We ran HSE06 on r²SCAN geometries on an O atom (bonded to 2 Ga and 2 Zn; to 2 Ga and 1 Zn without the defect; 3.83 Å from the defect) at interstitial H (charge -1; as H on metal; nearest metals Ga at 1.6 Å, Zn at 2.0 Å, Ga at 2.6 Å, Ga at 2.9 Å and Ga at 3.0 Å) in amorphous In-Ga-Zn oxide (In:Ga:Zn = 1:3:2) (remark: such values missed their lab check; a learned potential made the glass; usually not the lowest form at this charge; the sign means little, as η is near 1) and found that its ¹⁷O quadrupole coupling C_Q (eQV_zz/h) is -3.77 MHz.
We ran PBEsol on r²SCAN geometries on the γ-line for a rigid shift of 1/6[11$\bar{2}$] on the (111) plane of cubic AsGa [F$\bar{4}$3m] (in the glide set, under 2% compressive biaxial strain in the plane) (remark: not checked against measurements) and found that its γ$_{usf}$ with in-plane atomic positions held fixed and relaxation along the plane normal is 1375 mJ/m² and its γ-surface energy at the full slip vector, atoms relaxed only perpendicular to the slip plane is 35.0 mJ/m².
When the aqueous half-reaction [V(H2O)6]³⁺ + e⁻ ⇌ [V(H2O)6]²⁺ is calculated with ωB97M-V/SMD//B3LYP-D4 with no outer waters and a literature proton hydration energy (remark: this method missed its lab check; the method's mean absolute error on like measurements is 0.49 V), the standard electrode potential vs SHE is 0.74 V.
We ran r²SCAN with semicore states on an O atom (bonded to 2 In and 1 Zn at 1.86 to 2.09 Å) in reduced-density amorphous InGaZnO$_4$ (ρ = 5.24 g cm⁻³) (defect-free, quenched sample 4) (remark: such values missed their lab check; a learned potential made the glass) and found that its ¹⁷O quadrupole coupling C_Q (eQV_zz/h) is -4.96 MHz.
We ran HSE06 on a hydrogen dopant on an oxygen site in cubic Dy$_2$O$_3$ (remark: a further charge may be stable; this method missed its lab check) and found that its highest stable charge state is 1 e and its lowest thermodynamically stable charge state is -1 e.
When tris(dimethylamino)silane adsorbed on a full inhibitor layer of (dimethylamino)trimethylsilane (bound by SiMe3(NMe2) + H* → SiC3H9* + C2H7N; 2.8 per nm²), less one molecule per cell, on amorphous SiO$_2$ surface with an OH density of 4.1 nm⁻² (1.45 nm² cell) is calculated with ωB97M-V//r²SCAN+rVV10 (remark: not checked against measurements; one patch of a glass that a learned potential made; the slab has a lower form), the molecular adsorption energy (negative if bound) is -0.81 eV.
When Si–Si bond breaking by HF attack on SiH$_2$(SiH$_3$)-SiH$_3$ in water (cluster model for Si) (no further explicit waters, etchant at 1 mol/L, direct path with no adduct) is calculated with PBE0-D3(BJ)/SMD//B3LYP-D4 (remark: this method missed its lab check), the largest free energy barrier at 25 °C measured from the reactants or any preceding minimum is 188.5 kJ/mol and the log10 of the Eyring rate constant per bond (s⁻¹) at 25 °C and 1 M etchant is -20.2.
We ran r²SCAN+rVV10 on rescaled PBEsol geometries on cubic Cu(110) surface [Fm$\bar{3}$m] (unreconstructed) (remark: not checked against measurements) and found that its work function Φ is 4.46 eV. Experimentally, the (110) surface of Cu (Fm-3m) has a work function of 4.48 eV (single crystal, (110) face, photoelectric yield).
When one N atom replacing one O atom in amorphous In-Ga-Zn oxide (In:Ga:Zn atomic ratio 2:2:1) (charge 0, with N bonded to Ga at 1.87 Å, Ga at 1.90 Å, Zn at 1.94 Å) is calculated with r²SCAN (remark: a learned potential made the glass), the Bader partial charge on that nitrogen is -1.16 e.
We ran detailed balance with unit sticking on RPBE//rev-vdW-DF2 on SiHF$_3$/MoSi$_2$(110) (tetragonal phase, Mo/Si-terminated) (remark: the same calculation in rev-vdW-DF2 missed its lab check on binding energies) and found that its log10 of the desorption rate constant in s⁻¹ at 200 °C is 11.0, its log10 of the desorption rate constant in s⁻¹ at 300 °C is 11.8 and its log10 of the desorption rate constant in s⁻¹ at 400 °C is 12.4.
When an O vacancy (charge +1; the missing O was bonded to 2 Ga and 1 Zn; nearest metals Zn at 1.6 Å, Ga at 1.7 Å, Ga at 3.1 Å, Ga at 3.3 Å and Ga at 3.3 Å) in amorphous Ga-Zn oxide (Ga:Zn = 2:1) is calculated with HSE06 (remark: not checked against measurements; a learned potential made the glass), the energy measured from the midpoint of the two neighbouring charge states' energies (never thermodynamically stable if positive) is 0.74 eV.
We ran r²SCAN on an O atom (bonded to 3 Zn; 3.75 Å from the defect) at an O vacancy holding one H (charge +1; as H on metal; the missing O was bonded to 1 In, 1 Ga and 2 Zn; nearest metals Ga at 1.9 Å, Zn at 2.0 Å, In at 2.5 Å, Zn at 2.6 Å and Zn at 3.3 Å) in amorphous In-Ga-Zn oxide (In:Ga:Zn = 1:1:4) (remark: such values missed their lab check; a learned potential made the glass) and found that its ¹⁷O quadrupole coupling C_Q (eQV_zz/h) is -3.61 MHz and its quadrupolar asymmetry is 0.69.
We ran r²SCAN+rVV10 on an inhibitor layer of (dimethylamino)trimethylsilane (bound by SiMe3(NMe2) + H* → SiC3H9* + C2H7N) on hydroxylated m-ZrO$_2$($\bar{1}$11) surface (4.5 bridging OH/nm²) (1.33 nm² cell, 0.8 molecules per nm²) and found that its highest occupied level of the slab relative to vacuum is -6.30 eV and its LUMO energy of the slab relative to the vacuum level is -1.91 eV.
We ran B2GP-PLYP-D3(BJ)//ωB97X-D3(BJ) on ion-pair production in the gas phase (e + SrH$_2$ → SrH⁺ + H⁻ + e) (remark: not checked against measurements) and found that its thermochemical onset at 0 K is 7.03 eV.
When the reaction La(CH3)3* → La vacancy + La(CH3)3(g) at a top La atom (originally bonded to 9 F) on LaF$_3$(0001) facet (1.33 nm² cell) is calculated with RPBE//r²SCAN+rVV10 (remark: not checked against measurements), the energy cost of releasing the etch product from the surface into the gas phase is 1.68 eV.
We ran B2GP-PLYP-D3(BJ)//ωB97X-D3(BJ) on gaseous ZrCl(NH2)2 (name: diamidochlorozirconium) (remark: not checked against measurements) and found that its VIE is 6.49 eV, its ionization energy (adiabatic) is 6.41 eV, its electron affinity at the fixed neutral geometry is 0.40 eV, its electron affinity (adiabatic) is 0.53 eV and its vertical detachment energy (VDE) of the anion is 0.63 eV.
When the reaction cyclo[CCCH2CH2CCCH2CH]* + O* → cyclo[CCCH2CHCCCHCH2]* + OH* on Ir(211) is calculated with r²SCAN+rVV10//rev-vdW-DF2 (remark: the same calculation in rev-vdW-DF2 missed its lab check), the reaction barrier referenced to the separately adsorbed reactants is 1.76 eV.
We ran scalar-relativistic PBE0 on a free pair of neutral nitrogen and bismuth atoms (lowest electronic state found, relative to the separate atoms) (remark: not checked against measurements) and found that its V(r = 0.2 Å) is 9174.3 eV, its V(r = 0.25 Å) is 5725.4 eV, its V(r = 0.3 Å) is 3729.4 eV, its V(r = 0.35 Å) is 2525.3 eV, its V(r = 0.4 Å) is 1777.4 eV and its V(r = 0.45 Å) is 1288.1 eV.
When the gas-phase dissociative electron attachment e⁻ + BH(NEtMe) → B(NEtMe) + H⁻ is calculated with r²SCAN-D4//ωB97X-D3(BJ) (remark: not checked against measurements), the thermochemical onset at 0 K is 2.58 eV.
When SiH$_2$(OH) → SiH(OH) + H (gas phase) is calculated with ωB97M-V//ωB97X-D3(BJ) (remark: not checked against measurements), the D_0 is 2.23 eV.
When the reaction [C6H13S]* + Mo(CO)6 → [C6H13S]Mo(CO)5* + CO at a full inhibitor layer of hexanethiol (bound by HexSH + OH* → C6H13S* + H2O; 4.5 per nm²) on amorphous Al$_2$O$_3$ surface with an OH density of 7.2 nm⁻² (1.11 nm² cell, gas at 10 Pa) is calculated with transition-state theory on r²SCAN+rVV10 (remark: not checked against measurements; from a constrained structure, not a true saddle; one patch of a glass that a learned potential made; the slab has a lower form; with estimated vibrations), the Arrhenius activation energy of the reaction from the adsorbed state at 250 °C is 2.90 eV, the log10 of the prefactor of the reaction from the adsorbed state in s⁻¹ at 250 °C is 12.3, the lg(k/s⁻¹) for the reaction starting from the adsorbed state, 250 °C is -15.7, the base-10 logarithm of the reverse rate coefficient in s⁻¹ at 250 °C is 1.0 and the log10 of the probability of reaction per gas-surface collision at 250 °C is -28.9.
We ran scalar-relativistic Hartree-Fock on a free pair of neutral neon and tellurium atoms (lowest electronic state found, relative to the separate atoms) (remark: not checked against measurements) and found that its V(r = 3 Å) is 0.137 eV and its V(r = 3.25 Å) is 0.062 eV.
We ran HSE06 on a vacancy of B in cubic BAs [F-43m] (net spin 1 μB at charge -2 and 0 μB at charge -3) and found that its charge-state transition level (-3/-2) referenced to the VBM is 1.54 eV and its charge-state transition level (-3/-2) under the CBM is 0.28 eV.
When the reaction Mo(C6H6)* + O* → Mo(cyclo[CCHCHCHCHCH])* + OH* on Mo(110) is calculated with RPBE//rev-vdW-DF2, the reaction barrier referenced to the separately adsorbed reactants is 1.61 eV.